Simulation summary

At the r2SCAN meta-GGA level, Li$_5$BiF$_8$ (C2/m) (remark: doubtful) shows an orientationally averaged effective hole mass (harmonic average) of 2.742 m0.
At the r2SCAN meta-GGA level, YHfAs (P4/nmm) shows a DOS near E$_F$ (about ±0.2 eV) of 0.717 states/eV per atom, a direction-averaged ω$_p$ of 3.498 eV, an intraband plasma energy for polarisation parallel to the basal plane of 4.010 eV, an unscreened plasma frequency along c of 2.132 eV, a direction-averaged ρλ of 15.75 10⁻¹⁶ Ω m² and a basal-plane ρλ of 12.08 10⁻¹⁶ Ω m².
According to DFT (PBEsol), V5W4 (P-3m1) has a B$_0$ of 252 GPa.
At the DFT (PBEsol) level, In$_3$AlSbAs$_3$ (Amm2) shows a B$_0$ of 55 GPa.
At the vdW-DF3-opt2 level, Nb$_3$W (Pm-3n) (applied [001]–[110] shear of +3.38%) shows a DOS near E$_F$ (about ±0.2 eV) of 1.209 states/eV per atom, a ΔE vs. the undeformed cell of 0.155 meV atom⁻¹ and a σ$_{shear}$ of 0.236 GPa.
According to HSE06 hybrid DFT, Y6Al2C (Fm-3m) (remark: doubtful: it includes the strain energy of another functional's geometry) has a ΔE$_f$ of -0.42 eV per atom.
According to DFT-LDA, Sn$_2$Si$_2$Ge$_3$C (Cmm2) has a DOS near E$_F$ (about ±0.4 eV) of 0.146 states/eV per atom and a maximum zone-centre vibrational frequency of the computational cell of 567.6 cm⁻¹.
According to r²SCAN+D3(BJ), anatase titanium dioxide (remark: without LO-TO splitting) has a highest phonon wavenumber at q = 0 (without LO–TO splitting) of 644 cm⁻¹. Experiment gives it a highest zone-centre phonon of 639 cm⁻¹ (anatase, powder, Raman).
At the PET-OMAD-S (machine-learned potential) level, Hg2Zn4S3Se3 (P3m1) (-2% uniaxial strain along [0001]) (remark: without LO-TO splitting) shows a highest phonon wavenumber at q = 0 (without LO–TO splitting) of 332 cm⁻¹.
At the DFT (PBEsol) level, TaVGa (Imma) shows an elastic Debye temperature θ$_D$ of 417.1 K.
According to SevenNet-l3i5 (machine-learned potential), Mg4Ag3Ga (P4/mmm) has a ΔE$_f$ of -0.22 eV per atom.
At the PET-OMAD-S (machine-learned potential) level, Hf2ZrPtSe7Te (Pm) (remark: doubtful: it includes the strain energy of another functional's geometry) shows an enthalpy of mixing ΔH$_{mix}$ from the Pm end members Hf$_2$Zr$_2$Se$_7$Te and Hf$_2$Pt$_2$Se$_7$Te of 22.34 meV atom⁻¹.
According to r2SCAN meta-GGA, Ba$_3$TiSe$_5$ (I4/mcm) (remark: without LO-TO splitting) has a highest phonon wavenumber at q = 0 (without LO–TO splitting) of 371 cm⁻¹.
According to DFT (PBEsol), TiPtSi (P-62m) has an average volume per atom of 14.6 Å³/atom.
According to SG4, In$_2$AlN$_3$ (P-3m1) ((0001) plane strained biaxially by -1.6%) has a calculated min. direct gap of 1.239 eV.
According to DFT (PBEsol), Mg3AuN (Pm-3m) has a DOS near E$_F$ (about ±0.2 eV) of 0.270 states/eV per atom, a Hill-averaged shear modulus G$_H$ of 52.51 GPa, a modulus of elasticity (Hill average) of 132.1 GPa, an elastic modulus C$_{11}$ of 155.5 GPa, an elastic modulus C$_{12}$ of 58.38 GPa and an elastic modulus C$_{44}$ of 55.30 GPa.